formula	space group	case	functional	remark	result	lab value
TaAlRu<sub>3</sub>	Cmcm	-	DFT-LDA	-	density of states within about 0.2 eV of the Fermi level 0.671 states/eV per atom	-
GaAlB<sub>2</sub>P<sub>4</sub>	Cm	-	PET-MAD-S 1.6 (machine-learned potential)	-	lowest optical phonon at the zone centre (negative if imaginary) 115.2 cm⁻¹	-
NbTe<sub>2</sub>Br<sub>2</sub>	P-1	keeping the NbSe<sub>2</sub>Br<sub>2</sub> lattice	r2SCAN+D3(BJ)	without LO-TO splitting	highest zone-center phonon 279 cm-1	-
SrAgP	P63/mmc	on the lattice of BaAgP	HSE06 hybrid DFT	-	calculated band gap 0.40 eV	-
ScSbFe<sub>2</sub>O<sub>6</sub>	R3	-	r2SCAN meta-GGA	not the ground state; without LO-TO splitting	highest zone-center phonon 645 cm-1	-
Ga<sub>3</sub>NP<sub>2</sub>	I-4m2	-1% strain applied along the [001] axis	DFT (PBEsol)	-	calculated band gap 0.28 eV	-
AgCu	R-3m	on the lattice of PtCu	WC	-	resistivity times mean free path, ρλ (in the basal plane) 7.378 10⁻¹⁶ Ω m²; resistivity times mean free path, ρλ (along c) 7.632 10⁻¹⁶ Ω m²	-
SrSnSeO<sub>6</sub>	P312	-	vdW-DF2	-	volume 14.8 Å³/atom	-
TaAg2In	P2/m	-	HSE06 hybrid DFT	-	density of states within about 0.2 eV of the Fermi level 0.357 states/eV per atom; mean Fermi velocity 4.839 10⁵ m/s	-
CdZn<sub>4</sub>S<sub>5</sub>	R3m	keeping the CdZn<sub>4</sub>Se<sub>5</sub> lattice	r2SCAN+SOC	-	calculated band gap 1.66 eV	CdZn4S5 (alloy, F-43m): band gap 3.25 eV (film, 190 nm, optical absorption)
BaMgSeS	Pmm2	-	HSE06 hybrid DFT	-	calculated band gap 3.03 eV	-
Rb3Sc3TeSe5	Cm	-	PET-MAD-S 1.6 (machine-learned potential)	-	bulk modulus 40 GPa	-
AgAuInAlS<sub>2</sub>Se<sub>2</sub>	C2	-	r2SCAN meta-GGA	-	formation energy -0.62 eV/atom	-
Fr<sub>2</sub>AsCl<sub>5</sub>	I4mm	-	TASK	-	calculated band gap 4.19 eV	-
Y<sub>2</sub>ZrC<sub>3</sub>	I4/mmm	-	HSE06 hybrid DFT	-	bulk modulus 153 GPa	-
rock-salt AgCl	Fm-3m	+0.8% uniaxial strain along [111]	GFN1-xTB (tight binding)	-	calculated band gap 1.87 eV	unstrained AgCl (Fm-3m): band gap 3.0 eV
Sr2MnTeO6	Fm-3m	-	PET-OMat-S (machine-learned potential)	not the ground state	lowest optical phonon at the zone centre (negative if imaginary) -140.3 cm⁻¹	-
TiSe<sub>2</sub>	Pbcn	-	r2SCAN meta-GGA	-	longest distance from Ti to its first shell of neighbours 2.713 Å	-
TiNbGe	Pmm2	-	SevenNet-0 (machine-learned potential)	-	volume 17.0 Å³/atom	-
IrGe<sub>2</sub>	Fm-3m	keeping the IrSn<sub>2</sub> lattice	MS0	-	density of states within about 0.2 eV of the Fermi level 0.479 states/eV per atom; mean Fermi velocity 6.622 10⁵ m/s	-
Cd<sub>8</sub>Al	I4/mmm	-	HSE06 hybrid DFT	-	volume 21.8 Å³/atom	-
Sc2PdCu2	I4/mmm	-	DFT (PBEsol)	-	formation energy -0.50 eV/atom	-
Tl<sub>2</sub>LiYI<sub>6</sub>	Fm-3m	-	DFT (PBEsol)	doubtful	electron effective mass 0.38 m_e	-
ZrZnPb2	P4/mmm	at 1.5 GPa	DFT (PBEsol)	-	lowest optical phonon at the zone centre (negative if imaginary) 57.38 cm⁻¹	-
Er<sub>2</sub>BiTe	R-3m	under 4.5 GPa	PBEsol+U+SOC	-	density of states within about 0.2 eV of the Fermi level 1.438 states/eV per atom; largest spin moment on one atom 2.531 μB; largest orbital moment on one atom, in size 3.201 μB	-
HfZr<sub>4</sub>S<sub>3</sub>Se<sub>7</sub>	P3m1	+2% strain applied along the [11-20] axis	CHGNet 0.3.0+D3(BJ) (machine-learned potential)	-	energy relative to the unstrained cell 1.115 meV/atom; uniaxial stress, positive in tension 0.760 GPa	-
ScAlN<sub>2</sub>	R-3m	biaxial ε<sub>∥</sub> = +2%, (0001) plane	HSE06 hybrid DFT	-	calculated smallest direct gap 2.857 eV	-
TiIrRhPt	Pmmm	-	DFT (PBEsol)	-	lowest optical phonon at the zone centre (negative if imaginary) 126.0 cm⁻¹	-
rock-salt MgO	-	+1% strain applied along the [001] axis	G0W0+BSE	-	refractive index at 589 nm with excitons 1.752	unstrained MgO (Fm-3m): refractive index 1.74 (at 589 nm)
SrCu<sub>2</sub>Te<sub>2</sub>	Fmmm	-	r2SCAN meta-GGA	-	highest zone-centre vibration of the computed cell 149.1 cm⁻¹	-
half-Heusler TaRuSb	-	-	DFT (PBEsol)	-	volume 19.1 Å³/atom	-
Ba<sub>4</sub>Tl<sub>3</sub>InAs<sub>4</sub>	Cm	-	PET-OMat-S (machine-learned potential)	-	bulk modulus 29 GPa	-